Computed values

At the AM05 level, the (110) surface of Nb2W3 (C2/m) (4.3 Å film) (remark: doubtful: it includes the strain energy of another functional's geometry) shows a surface energy per unit area of 3.5 J/m^2.

According to PET-MAD-S 1.6+D3(BJ) (machine-learned potential), a free-standing 2D crystal of ordered In0.5Ga0.5Se (R3m, #160) (3-layer slab) has an energy of cleavage of 0.3 J/m^2.

According to EAM (force field), NiFe (C2/m, #12) has a mean atomic volume of 11 Å³/atom. Measurements on NiFe (P4/mmm) find a volume of 11.49 Å³/atom (diffraction).

According to PBE, Si_N (site 2 of 3) in YSc4N5 (R-3m, #166) (site fraction 1/15) has a ΔE_sub of 5.9 eV.